Calculated properties

At the PBEsol level, an O dopant on a C site in HfNbCN (P-6m2) (sublattice concentration 1/8) shows an electronic DOS in a window of about ±0.4 eV centered on the Fermi energy of 0.272 states/eV per atom.
At the PBE level, NbWCN (P3m1) shows an electronic DOS in a window of about ±0.4 eV centered on the Fermi energy of 0.270 states/eV per atom.
At the r2SCAN level, a vanadium dopant on a Nb site (site 5 of 7) in ordered Ta0.125Nb0.875N (Pmm2) (doped with 14.3% vanadium) shows an electronic DOS in a window of about ±0.4 eV centered on the Fermi energy of 0.200 states/eV per atom.
At the PBEsol level, a Nb dopant on a Mo site (next to 8 Al and 4 Mo) in Mo3Al5 (Pmmm) (doped with 16.7% niobium) shows an electronic DOS in a window of about ±0.4 eV centered on the Fermi energy of 0.625 states/eV per atom.
At the LDA level, a neutral S monovacancy in ordered Ta0.5Nb0.5S0.5Se1.5 (P3m1) (24-atom supercell) (remark: doubtful) shows an electronic DOS in a window of about ±0.4 eV centered on the Fermi energy of 0.562 states/eV per atom.
At the vdW-DF-cx level, Co2NiSi6 (P-3m1) shows an electronic DOS in a window of about ±0.4 eV centered on the Fermi energy of 0.242 states/eV per atom.
According to revTPSS, Co3NiSi8 (Pmmm) has an electronic DOS in a window of about ±0.4 eV centered on the Fermi energy of 0.248 states/eV per atom.
According to PBE, SnSiGe2 (P3m1) has an electronic DOS in a window of about ±0.4 eV centered on the Fermi energy of 0.118 states/eV per atom.
According to PBEsol, a neutral interstitial C atom in ordered W0.5Mo0.5N (P3m1) (32-atom supercell) has an electronic DOS in a window of about ±0.4 eV centered on the Fermi energy of 0.383 states/eV per atom.
According to LAK, Au2In2SnSb (Pmm2) has an electronic DOS in a window of about ±0.4 eV centered on the Fermi energy of 0.340 states/eV per atom.
At the AM05 level, HfZr5N6 (Pmmm) shows an electronic DOS in a window of about ±0.4 eV centered on the Fermi energy of 0.302 states/eV per atom.
At the PBEsol level, AlRhCo2 (Pmmm) shows an electronic DOS in a window of about ±0.4 eV centered on the Fermi energy of 1.347 states/eV per atom, a spin polarization near the Fermi level of -29.13 % and a maximum atom-resolved spin moment of 1.044 μ_B.
According to r2SCAN, a C dopant on a N site (site 2 of 2) in TaNbN (Cm) (doped with 16.7% carbon) (remark: doubtful: the average over energy may be far from the value at the Fermi level itself, and can even change the other way) has an electronic DOS in a window of about ±0.4 eV centered on the Fermi energy of 0.330 states/eV per atom.
According to AM05, metallic silver (Ag) (R-3m) has an electronic DOS in a window of about ±0.4 eV centered on the Fermi energy of 0.270 states/eV per atom.
According to rev-vdW-DF2, neutral antisite Mo on the W sublattice in ordered W0.25Mo0.75N (P-6m2) (32-atom supercell) has an electronic DOS in a window of about ±0.4 eV centered on the Fermi energy of 0.432 states/eV per atom.
According to r2SCAN, YIrAl (Imma) has an electronic DOS in a window of about ±0.4 eV centered on the Fermi energy of 0.574 states/eV per atom.
According to PBEsol, a neutral Mo monovacancy (6-fold site) in Hf2Mo2C3 (R3m) (28-atom supercell) has an electronic DOS in a window of about ±0.4 eV centered on the Fermi energy of 0.478 states/eV per atom.
According to r2SCAN+D3(BJ), a Bi dopant on a Pt site (site 2 of 3) in Pt3TeSe5 (P3m1) (sublattice concentration 1/12) has an electronic DOS in a window of about ±0.4 eV centered on the Fermi energy of 0.237 states/eV per atom.
According to GFN1-xTB (tight binding), an Al dopant on a Si site (site 1 of 4) in Si4CGe3 (R3m) (doped with 25% aluminum) has an electronic DOS in a window of about ±0.4 eV centered on the Fermi energy of 0.267 states/eV per atom.
At the vdW-DF2 level, SrLiSn (P63/mmc) shows an electronic DOS in a window of about ±0.4 eV centered on the Fermi energy of 0.324 states/eV per atom.
According to PW91, α-elemental tantalum has an electronic DOS in a window of about ±0.4 eV centered on the Fermi energy of 1.281 states/eV per atom, a direction-averaged Drude plasma frequency of 9.121 eV and an orientationally averaged ρλ figure of merit of 4.109 10⁻¹⁶ Ω m². When Ta (Im-3m) is measured, the plasma energy is 7.2 eV (295 K, Drude fit).
At the LAK level, a neutral Mo monovacancy in IrMoO5 (Amm2) (+1.2% biaxial epitaxial strain on (001) (ordered-phase indexing), 28-atom simulation cell) shows an electronic DOS in a window of about ±0.4 eV centered on the Fermi energy of 0.468 states/eV per atom.
According to WC, W4Ni (Fmmm) has an electronic DOS in a window of about ±0.4 eV centered on the Fermi energy of 0.574 states/eV per atom.
At the r2SCAN level, Mo3Sb7 (Im-3m) (remark: doubtful: the average over energy may be far from the value at the Fermi level itself, and can even change the other way) shows an electronic DOS in a window of about ±0.4 eV centered on the Fermi energy of 0.694 states/eV per atom.
At the LDA level, VCrP2Se8 (P1) shows an electronic DOS in a window of about ±0.4 eV centered on the Fermi energy of 0.357 states/eV per atom, a spin polarization near the Fermi level of 75.03 % and a maximum atom-resolved spin moment of 2.871 μ_B.
At the LAK level, Au2AgSn3 (P-6m2) shows an electronic DOS in a window of about ±0.4 eV centered on the Fermi energy of 0.323 states/eV per atom.
According to TPSS, Pb substituting for Ag in Li4AgInSn2 (R-3m) (1 in 4) has an electronic DOS in a window of about ±0.4 eV centered on the Fermi energy of 0.310 states/eV per atom.
According to PBEsol, As substituting for Si in TiNbSi2 (Immm) (under +0.5% of biaxial strain in the (001) plane (on the ordered crystal's own axes), 10% As) has an electronic DOS in a window of about ±0.4 eV centered on the Fermi energy of 0.507 states/eV per atom.
According to r2SCAN, neutral interstitial In in EuIn2As2 (P63/mmc) (30-atom supercell) (remark: doubtful) has an electronic DOS in a window of about ±0.4 eV centered on the Fermi energy of 0.378 states/eV per atom and a spin polarization near the Fermi level of 81.14 %.
At the optB88-vdW level, a neutral O vacancy (site 2 of 4) in W2ReO9 (Cmmm) (24-atom cell) shows an electronic DOS in a window of about ±0.4 eV centered on the Fermi energy of 0.326 states/eV per atom.
At the WC level, Ti3MoRuCo (P4mm) (biaxially strained by +0.5% in the (001) plane) shows an electronic DOS in a window of about ±0.4 eV centered on the Fermi energy of 0.804 states/eV per atom, a spin polarization near the Fermi level of -0.12 % and a maximum atom-resolved spin moment of 0.443 μ_B.
According to PBEsol, a Ni dopant on a Cu site in RuCuAl4 (I422) (sublattice concentration 1/4) has an electronic DOS in a window of about ±0.4 eV centered on the Fermi energy of 0.495 states/eV per atom.